{"formula": "Cu2Ag2Zn", "sg": "I4/mmm", "xc": "PET-OMat-S (machine-learned potential)", "B_0 [GPa]": 106}
{"formula": "CaTaN2", "sg": "R-3m", "xc": "PBEsol+SOC", "remark": "doubtful: it includes the strain energy of another functional's geometry", "ΔH_f [eV/atom]": -1.39, "experiment": "formation enthalpy = -643.7 kJ/mol (powder, high-temperature oxide melt drop solution calorimetry)"}
{"formula": "Fr4ZnAs2", "sg": "R-3m, rhombohedral", "xc": "PET-MAD-S 1.6 (machine-learned potential)", "B_0 [GPa]": 16}
{"formula": "Ti2N2O", "sg": "C2/m, monoclinic", "xc": "r2SCANh", "calculated E_g [eV]": 1.51}
{"formula": "Sr4MnCuO6", "sg": "C2/m, monoclinic", "xc": "DFT (r2SCAN)", "net magnetization [μB per atom]": 0.33}
{"formula": "Ga6P2As3Sb", "sg": "Pmm2", "xc": "DFT (PBEsol)", "lowest zone-center optical phonon frequency (negative if imaginary) [cm^-1]": 48.02, "isotropic average of the lattice thermal conductivity tensor at 300 K [W/m-K]": 19.00, "average κ_L at 300 K (isotopically pure) [W/m-K]": 19.32}
{"formula": "Ta3AsP2", "sg": "P-6m2, hexagonal", "xc": "r2SCAN+SOC", "calculated E_g [eV]": 0.00}
{"formula": "Au2GeSiS4", "sg": "Fmm2, orthorhombic", "xc": "DFT (LDA)", "electron effective mass [m_e]": 0.52}
{"formula": "BaZnAl3", "sg": "I4mm", "xc": "DFT (r2SCAN)", "N(E) within ~0.2 eV of E_F [states/eV per atom]": 0.329}
{"formula": "LiAlTe2", "sg": "P3m1", "xc": "LC-ωPBE", "cell volume per atom [Å^3/atom]": 25.2}
{"formula": "TaMoSi2", "sg": "Pmm2", "xc": "PET-MAD-S 1.6 (machine-learned potential)", "remark": "doubtful: it relaxed to a cell whose proportions differ from the given one's by over 8%", "Voigt–Reuss–Hill shear modulus [GPa]": 63.99, "VRH Young's modulus [GPa]": 172.1, "Poisson's ratio (Voigt–Reuss–Hill average)": 0.345, "longitudinal wave velocity of the polycrystalline aggregate [km/s]": 5.430, "polycrystalline transverse sound velocity [km/s]": 2.644, "Debye temperature from elastic wave velocities [K]": 357.8}
{"formula": "Rb2TeS2F4", "sg": "C2/m", "xc": "r2SCAN+D4", "electron effective mass [m_e]": 1.19}
{"formula": "Nb2BP", "sg": "P63/mmc", "xc": "r2SCAN+SOC", "ΔH_f [eV/atom]": -0.94}
{"formula": "Pb3HgS2Te2", "sg": "P3m1, trigonal", "xc": "DFT (r2SCAN)", "remark": "without LO-TO splitting", "top zone-centre optical mode [cm^-1]": 224}
{"formula": "ScIn2N3", "sg": "P3m1, trigonal", "xc": "DFT (PBEsol)", "remark": "without LO-TO splitting", "top zone-centre optical mode [cm^-1]": 616}
{"formula": "Sr2Pd2Au2SiGe3", "sg": "C2, monoclinic", "xc": "DFT (PBEsol)", "longitudinal wave velocity of the polycrystalline aggregate [km/s]": 3.956, "polycrystalline transverse sound velocity [km/s]": 2.010, "Debye temperature from elastic wave velocities [K]": 248.0}
{"formula": "K2Ba2AsP", "sg": "P-4m2, tetragonal", "xc": "hybrid DFT (HSE06)", "remark": "doubtful: it includes the strain energy of another functional's geometry", "mixing energy relative to KBaP and KBaAs in the F-43m structure [meV/atom]": 1.220}
{"formula": "As3PS6", "sg": "Pm, monoclinic", "xc": "rVV10", "remark": "doubtful", "directionally averaged hole effective mass (harmonic mean) [m_e]": 0.650}
{"formula": "V2Rh", "sg": "Fd-3m, cubic", "case": "at the lattice parameters of Fe2Rh", "xc": "hybrid DFT (HSE06)", "calculated E_g [eV]": 0.00}
{"formula": "Gd2MnCo2", "sg": "Immm, orthorhombic", "xc": "DFT (r2SCAN)", "ΔH_f [eV/atom]": -0.08}
{"formula": "InGa4As2Sb3", "sg": "Imm2", "case": "+2% biaxial strain in the (001) plane", "xc": "MACE-MPA-0+D3(BJ) (machine-learned potential)", "lowest zone-center optical phonon frequency (negative if imaginary) [cm^-1]": 43.82}
{"formula": "Pt2S2SeTe", "sg": "Pm, monoclinic", "case": "under +0.75% shear between [010] and [100]", "xc": "r2SCAN+D3(BJ)", "lowest zone-center optical phonon frequency (negative if imaginary) [cm^-1]": 98.37}
{"formula": "In4Ga2AlAsSb6", "sg": "Cm, monoclinic", "xc": "hybrid DFT (HSE06)", "calculated E_g [eV]": 0.47}
{"formula": "Zn2SO", "sg": "Pm, monoclinic", "xc": "SCAN", "remark": "doubtful: it includes the strain energy of another functional's geometry", "mixing energy relative to ZnO and ZnS in the R3m structure [meV/atom]": 76.78}
{"formula": "Sn2C3", "sg": "I-4m2", "xc": "hybrid DFT (HSE06)", "calculated min. direct gap [eV]": 0.847}
{"formula": "LaCu2P2", "sg": "I4/mmm", "xc": "MS-B86bl", "ΔH_f [eV/atom]": -0.74}
{"formula": "TaNbCo4B4", "sg": "Cmmm, orthorhombic", "xc": "DFT (PBEsol)", "ΔH_f [eV/atom]": -0.62}
{"formula": "CaBa4Se3S2", "sg": "Cm, monoclinic", "case": "at the lattice parameters of CaPb4Se3S2", "xc": "hybrid DFT (HSE06)", "calculated min. direct gap [eV]": 2.462}
{"formula": "Co2Pt2CuAl", "sg": "P4mm, tetragonal", "xc": "DFT (PBEsol)", "polycrystalline transverse sound velocity [km/s]": 2.609, "Debye temperature from elastic wave velocities [K]": 373.2}
{"formula": "Ag3CuAl4", "sg": "P4/mmm", "xc": "DFT (r2SCAN)", "N(E) within ~0.2 eV of E_F [states/eV per atom]": 0.353}
{"formula": "NbAs", "sg": "I41md, tetragonal", "case": "(100)-plane biaxial strain: +1.2%", "xc": "DFT (r2SCAN)", "lowest zone-center optical phonon frequency (negative if imaginary) [cm^-1]": 144.5}
{"formula": "CdNiSnSe4", "sg": "I-4", "xc": "PBEsol+DMFT", "remark": "not the ground state", "largest persistent d-electron local moment in the paramagnet [μB]": 0.785, "max. instantaneous d moment [μB]": 1.138, "m*/m_band": 1.738}